## Li2SiS3 (Cmc2_1, orthorhombic), under 6 GPa pressure
r2SCAN meta-GGA results
lowest optical phonon frequency at Γ (imaginary shown as negative): 86.14 cm⁻¹
orientationally averaged electronic relative permittivity εr,∞: 4.324
isotropically averaged refractive index n(λ → ∞): 2.079

## zinc-blende SrO (F-43m)
PET-OMat-S+D3(BJ) (machine-learned potential) results
remark: without LO-TO splitting
ω_max(Γ): 326 cm⁻¹
experiment: SrO (Fm-3m): highest zone-centre phonon = 224 cm⁻¹

## Zr3TiP2S4 (Pm)
r2SCAN+D3(BJ) results
average distance from the S site to its 3 nearest neighbors: 2.529 Å

## Ag2AlAsS4 (P1, triclinic), (001) plane strained biaxially by +2.4%
HISS results
remark: doubtful: the cells may differ in a second way, such as a distortion that only some of them made, so their differences needn't come from the stated change
calculated bandgap energy: 3.07 eV

## Hf2CuPd (Fm-3m)
GGA-PBEsol results
calculated bandgap energy: 0.00 eV

## ordered MgGe2Te1.5Se1.5 (Cm, monoclinic)
GGA-PBEsol results
remark: doubtful
electron effective mass: 0.19 m₀

## As4Te3 (R-3m, rhombohedral), under 1.5 GPa pressure
r2SCAN+D3(BJ) results
remark: without LO-TO splitting
ω_max(Γ): 231 cm⁻¹

## Na2PtI6 (R-3, rhombohedral)
PET-OMat-S+D3(BJ) (machine-learned potential) results
volume per atom: 33.4 Å³/atom

## CoNiGeSi3 (R3m, rhombohedral), uniaxial [0001] strain of -0.8%
SevenNet-l3i5 (machine-learned potential) results
volume per atom: 13.5 Å³/atom

## MgGeN2 (R3m, rhombohedral), uniaxial [0001] strain of +1%
PET-MAD-S 1.6 (machine-learned potential) results
lowest optical phonon frequency at Γ (imaginary shown as negative): 170.0 cm⁻¹
isotropic average of the lattice thermal conductivity tensor at 300 K: 51.42 W m-1 K-1
κL perpendicular to c at 300 K: 56.84 W m-1 K-1
lattice thermal conductivity parallel to c (300 K): 40.57 W m-1 K-1
mean phonon thermal conductivity κph at 300 K, excluding phonon-isotope scattering: 58.26 W m-1 K-1

## V2W (C2/m, monoclinic)
r2SCAN meta-GGA results
volume per atom: 14.2 Å³/atom

## ordered In0.2Al0.8P (R3m, rhombohedral), under 4.5 GPa pressure
OFR2 results
volume per atom: 20.3 Å³/atom